Computed values

CuZnNI (R3m) by DFT-PBE -> energy of formation 0.5 eV per atom
AlIn$_{3}$O$_{6}$ (R3) by DFT-PBE -> lattice constant a 5.392 Å, lattice constant c 14.26 Å, density 6.485 g/cm³, mean distance to the nearest neighbour 2.017 Å
TiMoTe$_{4}$, atomically thin sheet, using the WMoTe$_{4}$ cell parameters by r2SCAN+SOC -> density of states within about 0.2 eV of the Fermi level 0.632 states/eV per atom
Al4PAs2Sb (R3m), +0.5% uniaxial strain along [0001] by DFT-r2SCAN -> energy relative to the unstrained cell 0.250 meV/atom, uniaxial stress, positive in tension 0.674 GPa
Ga$_{5}$AlN$_{6}$ (R3), +1% [0001] uniaxial strain by DFT-r2SCAN -> volume 11 Å³ per atom
monoclinic NaOH by AM05 -> volume 11 Å³ per atom [experimental value: volume 10.98 Å³/atom (diffraction)]
CdHgZn$_{2}$S$_{4}$ (P3m1) by DFT-PBEsol -> energy of formation -0.6 eV per atom
CuSb$_{4}$AlTe$_{8}$ (C2/m), +2% [010] uniaxial strain by rev-vdW-DF2 -> lattice constant a 26.61 Å, lattice constant b 4.324 Å, lattice constant c 7.275 Å, density 6.366 g/cm³, mean distance to the nearest neighbour 2.894 Å, shortest distance from Sb to its first shell of neighbours 2.913 Å
MgTe (Fm-3m), +1% uniaxial strain along [111] by GW (G₀W₀@PBEsol) -> calculated band gap 1.2 eV [experimental value: unstrained MgTe (phase not stated): band gap 3.49 eV]
cubic InAs (F$\bar{4}$3m), -1.6% (001) biaxial strain by DFT (LDA) -> lowest optical phonon at the zone centre (negative if imaginary) 217.8 cm⁻¹
SnAl$_{2}$ (Immm) by PET-MAD-S 1.6 (machine-learned potential) -> bulk modulus 63 GPa
Ag$_{2}$CuSn (Pm) by PET-MAD-S 1.6 (machine-learned potential) -> shear modulus (Hill average) 20.71 GPa, Young's modulus (Hill average) 57.60 GPa
Ni$_{3}$SiC (Cmcm) by DFT-PBE -> net moment 0.0 μB per atom
MgZn$_{3}$O$_{4}$ (P3m1), +1.6% [1$\bar{1}$00] uniaxial strain by DFT (LDA) -> mean transverse strain -0.602 %
Zn$_{2}$STe (P3m1) by Stillinger-Weber (force field) -> volume 24 Å³ per atom
PdNiIn$_{3}$ (P3m1), -0.75% [11$\bar{2}$0] uniaxial strain by MACE-MPA-0 (machine-learned potential) -> volume 19 Å³ per atom
TaRuRhCo (Pmmm) by PET-OMat-S (machine-learned potential) -> energy of formation -0.3 eV per atom
Ge$_{3}$N$_{2}$O$_{3}$ (Cmc2$_{1}$) by WC (remark: doubtful) -> hole mass (harmonic mean over directions) 0.721 m_e
Pb$_{3}$ZrTi$_{2}$O$_{9}$ (Pm), +0.75% (001) biaxial strain by DFT-PBEsol (remark: doubtful) -> mean electron mass 0.98 electron masses
In$_{4}$SnSiO$_{10}$ (Amm2) by DFT-PBEsol -> calculated band gap 1.3 eV
GeP, atomically thin sheet, in-plane strain: -2.4%, biaxial by HSE06@PBE -> calculated smallest direct gap 2.329 eV
Zr2TiGeO8 (Cm), at 20 GPa by PET-MAD-S 1.6 (machine-learned potential) -> volume 12 Å³ per atom
ZrTaGe2 (Immm, No. 71) by PET-OMat-S (machine-learned potential) -> energy of formation -0.3 eV per atom
η2-AlCu (C2/m), -1.2% biaxial strain in the (001) plane by DFT (LDA) -> volume 13 Å³ per atom [experimental value: unstrained AlCu (C2/m): volume 14.03 Å³/atom (diffraction)]